PET-MAD-S 1.6 (machine-learned potential) predicts that LaH2F (P4/mmm) (remark: without LO-TO splitting) has a top optical phonon of 1057 cm-1. rigid-ion Morse (force field) gives Sc₂GeSiO₇ (Cm) (remark: without LO-TO splitting) a top optical phonon of 1041 cm-1. PET-MAD-S 1.6 (machine-learned potential) predicts that alpha-Ta2C (P-3m1) (+2.4% biaxial strain in the (0001) plane, other dimensions held) (remark: without LO-TO splitting) has a top optical phonon of 605 cm-1. PET-OMAD-S (machine-learned potential) predicts that TaMo₃N₄ (C2/m) (remark: without LO-TO splitting) has a top optical phonon of 622 cm-1. When unstrained CaF2 (fluorite, Fm-3m) is measured, the highest zone-centre phonon is 320 cm⁻¹ (Raman spectroscopy). MACE-MPA-0 (machine-learned potential) predicts that fluorite CaF₂ (+1% [001] uniaxial strain) (remark: without LO-TO splitting) has a top optical phonon of 289 cm-1. Experiment gives Sb2Te3 (R-3m) a highest zone-centre phonon of 165 cm⁻¹ (rhombohedral, Raman spectroscopy). PBE+D3(BJ) gives Sb₂Te₃ (R3̄m) (remark: without LO-TO splitting) a top optical phonon of 168 cm-1. PET-OMat-S (machine-learned potential) gives MgCd3Zn2S6 (P3m1) (remark: without LO-TO splitting) a top optical phonon of 369 cm-1. PET-OMAD-S (machine-learned potential) predicts that GaNbTe₂ (P3̄m1) (remark: without LO-TO splitting) has a top optical phonon of 226 cm-1. PET-OMat-S (machine-learned potential) predicts that Ti₄Ni₃P₈ (P4̄m2) (remark: without LO-TO splitting) has a top optical phonon of 388 cm-1. Stillinger-Weber (force field) gives CdZnSeTe (P3m1) (uniaxial strain ∥ [112̄0]: +1.6%, transverse dimensions constant) (remark: without LO-TO splitting) a top optical phonon of 294 cm-1. In experiments on Si0.75Ge0.25 (diamond-type random alloy, Fd-3m), the highest zone-centre phonon is 502 cm⁻¹ (film, 300 K, Raman scattering). PBEsol gives GeSi3 (R-3m) (remark: without LO-TO splitting) a top optical phonon of 522 cm-1. In the lab, unstrained KTaO3 (Pm-3m) shows a highest zone-centre phonon of 546 cm⁻¹ (single crystal, 300 K, hyper-Raman scattering). r2SCAN predicts that cubic perovskite KTaO₃ (+2.4% (111) biaxial strain, out-of-plane dimension fixed) (remark: without LO-TO splitting) has a top optical phonon of 486 cm-1. PBEsol predicts that ZnSiN₂ (R3̄m) (remark: without LO-TO splitting) has a top optical phonon of 722 cm-1. PET-MAD-S 1.6 (machine-learned potential) predicts that a free-standing 2D crystal of WSe₂ (keeping the PtSe₂ lattice) (remark: without LO-TO splitting) has a top optical phonon of 234 cm-1. Experimentally, SiC (3-layer polytype, F-43m) at ambient pressure has a highest zone-centre phonon of 795 cm⁻¹ (Raman). PBEsol gives 4H-SiC (P6₃mc) (at a pressure of 3 GPa) (remark: without LO-TO splitting) a top optical phonon of 923 cm-1. In experiments on AlN (F-43m), the highest zone-centre phonon is 646 cm⁻¹ (film, infrared spectroscopic ellipsometry). PBEsol predicts that wurtzite AlN (P63mc) (remark: without LO-TO splitting) has a top optical phonon of 716 cm-1. MACE-MPA-0 (machine-learned potential) predicts that PbCaHf₂O₆ (P4/mmm) (remark: without LO-TO splitting) has a top optical phonon of 812 cm-1. CHGNet 0.3.0 (machine-learned potential) predicts that Mg2CrSeO8 (Amm2) (remark: without LO-TO splitting) has a top optical phonon of 848 cm-1. PET-OMat-S (machine-learned potential) predicts that CdZnSSe (P3m1) (-0.8% [0001] uniaxial strain) (remark: without LO-TO splitting) has a top optical phonon of 265 cm-1. MACE-MPA-0 (machine-learned potential) gives a free-standing 2D crystal of Sb₂Se₂Te (biaxial in-plane strain ε = +1.5%) (remark: without LO-TO splitting) a top optical phonon of 194 cm-1. In experiments on CsCl (Pm-3m), the highest zone-centre phonon is 101 cm⁻¹ (film, far-infrared transmission). LAK gives α-CsCl (Pm-3m) (+1.5% biaxial strain in the (001) plane) (remark: without LO-TO splitting) a top optical phonon of 94 cm-1. PBE predicts that B20 RuGe (P213) (remark: without LO-TO splitting) has a top optical phonon of 289 cm-1. MACE-MPA-0 (machine-learned potential) gives Pb₃SnNb₂O₉ (P4/mmm) (remark: without LO-TO splitting) a top optical phonon of 601 cm-1. PBEsol predicts that NaBiS₂ (R3̄m) (at a pressure of 3 GPa) (remark: without LO-TO splitting) has a top optical phonon of 265 cm-1. PBEsol gives famatinite Ga₀.₇₅Al₀.₂₅As (+1.5% (100) biaxial strain, out-of-plane dimension fixed) (remark: without LO-TO splitting) a top optical phonon of 342 cm-1. SevenNet-0 (machine-learned potential) predicts that ThS₂ (Pnma) (keeping the ThSe₂ lattice) (remark: without LO-TO splitting) has a top optical phonon of 287 cm-1. PBEsol gives ordered Ta₀.₅Nb₀.₅N (Imm2) (remark: without LO-TO splitting) a top optical phonon of 595 cm-1. In the lab, Cu2O (Pn-3m) shows a highest zone-centre phonon of 637 cm⁻¹ (Γ4- (Γ15-) mode). r2SCAN gives Cu₂O (Pn3̄m) (remark: doubtful; without LO-TO splitting) a top optical phonon of 656 cm-1. PET-OMat-S (machine-learned potential) predicts that ZrNb₄TaN₆ (P3m1) (remark: without LO-TO splitting) has a top optical phonon of 535 cm-1. MACE-MPA-0 (machine-learned potential) predicts that Ag₄InBi (P6̄m2) (remark: without LO-TO splitting) has a top optical phonon of 120 cm-1. PBE predicts that wurtzite MgTe (-0.75% (0001) biaxial strain) (remark: without LO-TO splitting) has a top optical phonon of 259 cm-1. r2SCAN gives Si₃C₅ (P4̄3m) (remark: without LO-TO splitting) a top optical phonon of 916 cm-1.